First-principles data

Crystal, Symmetry, Case, Theory, Result, expt.
orthorhombic PaMnSi, "Pnma, orthorhombic", -, r²SCAN, maximum local magnetic moment 2.99 μB; μ0M 0.00 T; absolute value of the spin polarization at EF 0.00 %; FM stabilisation energy against the most favourable competing order -4 meV per magnetic atom, -
monoclinic Ag5V12O32, "Cm, monoclinic", -, r²SCAN, cell volume per atom 12.6 Å³ per atom, -
CsCl-type YTl, Pm-3m, no spin, r²SCAN, cell volume per atom 27.1 Å³ per atom, YTl (Pm-3m): volume = 26.39 Å³/atom (diffraction)
Ca3Rh4Ge13, Pm-3n, -, r²SCAN, density 6.68 g/cm³; signed distance to the hull of all other phases (positive above) 89 meV per atom; E_coh 4.35 eV atom⁻¹; DOS at the Fermi level 0.38 per eV per atom, -
hexagonal KZnP, "P6_3/mmc, hexagonal", -, r²SCAN, formation energy per atom -0.59 eV atom⁻¹, -
rhombohedral aluminum(III) oxide, "R-3, rhombohedral", -, HSE, calculated Eg^dir 7.38 eV, "Al2O3 (α, R-3c): band gap = 8.7 eV (single crystal)"
cubic KIrO3, "Pm-3m, cubic", -, r²SCAN, formation energy per atom -1.05 eV atom⁻¹, -
triclinic KZn2(HPO4)(PO4), "P-1, triclinic", -, HSE, calculated Eg 6.02 eV, -
orthorhombic W2CoB2, "Immm, orthorhombic", -, r²SCAN, formation energy per atom -0.42 eV atom⁻¹, -
tetragonal CrGeSbO6, "P4_2nm, tetragonal", -, r2SCAN+U, density 6.15 g/cm³; signed distance to the hull of all other phases (positive above) -1 meV per atom, -
alpha-gallium sesquioxide, "R-3c, rhombohedral", (10-11) surface, r²SCAN, E_surf 1.62 J/m², -
MgCdTe2, P-4m2, (112) surface, r²SCAN, E_surf 0.33 J/m², -
Na3LaO3, Pm-3m, (100) surface, r²SCAN, E_surf 0.51 J/m², -
Mg3Rh3Bi, R-3m, (11-20) surface, r²SCAN, E_surf 1.12 J/m², -
trigonal NdCrTeO6, "P-31c, trigonal", -, r2SCAN+U, density 5.94 g/cm³; signed distance to the hull of all other phases (positive above) -20 meV per atom, -
AgTiF6, P-1, -, r2SCAN+U+rVV10, maximum local magnetic moment 0.61 μB; μ0M 0.00 T; FM stabilisation energy against the most favourable competing order -4 meV per magnetic atom, -